tantalum carbide (TaC) in F-43m by optB88-vdW → D(E) averaged from about 0.2 eV below to about 0.2 eV above E_F 0.358 states/eV per atom, average electron speed at the Fermi level 6.909 10⁵ m/s, shear modulus (VRH average) 86.48 GPa, E_Hill 230.1 GPa, c11 328.2 GPa, c12 175.3 GPa [measured: TaC (Fm-3m): shear modulus 221 GPa, Young's modulus 560 GPa]
AlB7P8 in Pmm2, P = 1 GPa by DFT-LDA → theoretical E_g^dir 0.476 eV
FeNi3 in Cmmm by revTPSS → net magnetic moment μ 1.18 Bohr magnetons per atom [measured: FeNi3 (Pm-3m): saturation moment per atom 1.183 μB (magnetic induction)]
Ti2CoPtSi2 in P21/m, +2.4% uniaxial strain along [100] by DFT (PBE) → D(E) averaged from about 0.4 eV below to about 0.4 eV above E_F 0.644 states/eV per atom
InGaPAs in R3m by DFT (PBEsol) → lowest Γ-point phonon frequency excluding acoustic modes (imaginary reported as negative) 54.16 cm^-1
quartz-type boron phosphate in P3_121, +2% biaxial strain parallel to (0001) by HSE06@PBE → theoretical energy gap 9.07 eV
Hf2VSe6 in P-3m1 by MS2 (remark: doubtful) → D(E) averaged from about 0.2 eV below to about 0.2 eV above E_F 0.409 states/eV per atom
ordered Ge0.75Si0.25 in R3m, -1% biaxial strain parallel to (10-10) by DFT (PBE) (remark: doubtful: the gap is so narrow that the bands may be inverted) → direction-averaged hole mass m_h (harmonic mean) 0.060 m_e
zinc telluride (ZnTe) in F-43m, P = 2 GPa by r2SCAN meta-GGA → theoretical E_g^dir 2.055 eV [measured: ZnTe (F-43m) at ambient pressure: band gap 2.3 eV (300 K)]
TaNiAl2 in I4/mmm by DFT (PBEsol) → D(E) averaged from about 0.2 eV below to about 0.2 eV above E_F 0.874 states/eV per atom, average electron speed at the Fermi level 2.561 10⁵ m/s
iron telluride (FeTe), free-standing 2D crystal by DFT (PBE) → maximum local spin moment 1.899 μ_B
barium selenate (BaSeO4) in F-43m by r2SCAN meta-GGA → volume 18.4 Å3/atom [measured: BaSeO4 (Pnma): volume 15.65 Å³/atom (diffraction)]
Nb2SnO6 in P-3m1, P = 6 GPa by GLLB-SC → direction-averaged hole mass m_h (harmonic mean) 1.578 m_e
In2GaAs3 in P3m1, (0001) biaxial strain, ε_∥ = +4.5%, ε_⊥ = 0 by PET-OMat-S+D3(BJ) (machine-learned potential) → lowest Γ-point phonon frequency excluding acoustic modes (imaginary reported as negative) 41.01 cm^-1
GaAl3PSb3 in Cm by DFT (PBE) → volume 27.9 Å3/atom
PbP in Fm-3m, P = 4 GPa by DFT (PBE) → D(E) averaged from about 0.2 eV below to about 0.2 eV above E_F 0.351 states/eV per atom, average electron speed at the Fermi level 13.27 10⁵ m/s
Zn2SSe in P3m1, +2% biaxial strain in the (0001) plane, other dimensions held by HSE06@PBE → theoretical E_g^dir 2.447 eV
LiPtAgGa in F-43m by DFT (PBEsol) → enthalpy of formation -0.43 eV per atom
KNaPt4Se3S3 in Cm, -1.6% biaxial strain parallel to (001) by DFT (PBE) (remark: doubtful) → electron effective mass m* 0.40 m_e
CsFeS2 in Immm by B3LYP → net magnetic moment μ 0.00 Bohr magnetons per atom
YSc2GaN4 in I4/mmm by DFT (PBEsol) → electron effective mass m* 0.27 m_e
Ge2Bi2Te5 in Cm, -1% biaxial strain parallel to (100) by PET-OMat-S (machine-learned potential) → E_strained − E_unstrained 1.484 meV per atom, average in-plane stress (tensile positive) -0.725 GPa
cubic gallium arsenide, uniaxial strain ∥ [111]: +1% by DFT (PBEsol) → E_strained − E_unstrained 0.824 meV per atom, uniaxial stress (tension positive) 1.280 GPa
LiCo3C in Pm-3m by PET-OMat-S (machine-learned potential) → speed of sound (longitudinal, polycrystalline) 6.641 km/s, transverse elastic wave velocity in the polycrystal 3.631 km/s, Θ_D (elastic) 554.5 K